Within SevenNet-l3i5+D3(BJ) (machine-learned potential), ordered Cs₁.₅Rb₀.₅O (R-3m, No. 166) is found to have a volume of 34 A^3/atom.

Within SevenNet-0 (machine-learned potential), ordered AgI₀.₂₅Br₀.₇₅ (Pm-3m, No. 221) is found to have a volume of 26 A^3/atom.

Within GFN1-xTB (tight binding), CuAu-ordered GaP₀.₅As₀.₅ (P-4m2, No. 115) is found to have a volume of 23 A^3/atom.

CdO (P4₂/mmc, No. 131) was studied in PET-OMat-S (machine-learned potential), where its volume equals 17 A^3/atom. When CdO (Fm-3m) is measured, the volume is 12.95 Å³/atom (diffraction).

Within PET-MAD-S 1.6 (machine-learned potential), ordered Mg₀.₅Zn₀.₅Te (P3m1, No. 156) is found to have a volume of 31 A^3/atom.

Within EAM (force field), dhcp Al (P63/mmc) is found to have a volume of 17 A^3/atom. In experiments on Al (Fm-3m), the volume is 16.60 Å³/atom (diffraction).

Within GGA-PBE, In5GaAsN5 (Cm) is found to have a volume of 17 A^3/atom.

Within SevenNet-0+D3(BJ) (machine-learned potential), Y₂GeSiO₇ (Cm, No. 8) is found to have a volume of 14 A^3/atom.

cubic TiCaO₃ was studied in LDA, where its volume equals 11 A^3/atom. When TiCaO3 (Pnma) is measured, the volume is 11.18 Å³/atom (diffraction).

Within WC, GaBiIn₂O₆ (R3, No. 146) is found to have a volume of 13 A^3/atom.

Within GGA-PBE, CuAu-I Al₀.₅Ga₀.₅As is found to have a volume of 24 A^3/atom.

Within r²SCAN, 3C-SiC (F-43m) is found to have a volume of 10 A^3/atom. Measurements on it find a volume of 10.35 Å³/atom (diffraction).

B3 BeSe was studied in PBE+D3(BJ)+SOC, where its volume equals 17 A^3/atom.

Sn₃S₄Te₂ (P3m1, No. 156) was studied in PBE+D3(BJ), where its volume equals 25 A^3/atom.

Within MACE-MPA-0 (machine-learned potential), FeNiB (Ima2) is found to have a volume of 9 A^3/atom.

Within r²SCAN, SnTiPbSrO₆ (F-43m, No. 216) is found to have a volume of 13 A^3/atom.